First-principles data

We ran r²SCAN with HSE06 band edges on a vanadium-on-Mg substitution in NbMg2N3 [C2/c] (optimal growth conditions for forming the defect) (remark: further charges may be stable) and found that its formation energy with the Fermi level at midgap is 0.20 eV.

When the DyNaSe2 (0001) surface [R-3m] (terminated by half a layer of Na, with Se beneath, from the bulk band edges) is calculated with r²SCAN+rVV10 (remark: 4f levels left out), the EA is 1.15 eV.

We ran r²SCAN+U on the (10-11) surface of rhombohedral LaFeO3 [R-3c] (ending in half a plane of LaO over O, from the bulk band edges) and found that its VBM depth below vacuum is 4.87 eV.

When silver aluminum oxide (AgAlO2) [P63/mmc] is calculated with r2SCAN, the volume per atom is 11.0 A^3/atom. Experiment gives it a volume of 11.09 Å³/atom (diffraction).

We ran r2SCAN on the Ta3B4 (011) surface [Immm] (terminated by half a layer of Ta, with B beneath and, on the other side, terminated by half a layer of Ta, with Ta and Ta beneath) and found that its mean surface energy γ is 3.82 J m-2 and its average tensile surface stress (τ_11 + τ_22)/2 is 3.4 N/m.

We ran r²SCAN+rVV10 with HSE06 band edges on a native F interstitial in RhSF [P3m1] and found that its zero-phonon line for electron capture in charge state 0 is 1.24 eV and its lattice relaxation energy for electron capture by the 0 charge state is 1.27 eV.

When a self-trapped electron in PtSiSb [Pbca] is calculated with r2SCAN (remark: no self-trapped carrier was found), the polaron stabilization energy is 0.00 eV.

When the NiTaGe (001) surface [Pnma] (Ni-terminated, with Ge beneath) is calculated with r2SCAN, the work function is 4.62 eV.

When MnCoBr4 [C2/m] is calculated with r²SCAN+U+rVV10, the computed band gap energy E_g of the free-standing monolayer is 2.30 eV and the computed single-layer minimum direct E_g (same spin channel) is 3.19 eV.

We ran r2SCAN on a defect pair of substitutional Au and substitutional P in diamond cubic silicon and found that its binding energy of the complex ((Au_Si-P_Si) (q = +1) from Au_Si (q = 0) + P_Si (q = +1), energy cost of separating the pair) is 0.54 eV and its binding energy of the complex ((Au_Si-P_Si) (q = 0) from Au_Si (q = -1) + P_Si (q = +1), energy cost of separating the pair) is 0.92 eV.

When a random alloy of Sc0.75In0.25NbO4 [P2/c] is calculated with r2SCAN, the formation energy from the elements is -3.15 eV atom⁻¹.

We ran r²SCAN+U on the Cr3NaO8 (112) surface [C2/m] (O-terminated, with O beneath, from the bulk band edges) and found that its EA is 5.59 eV.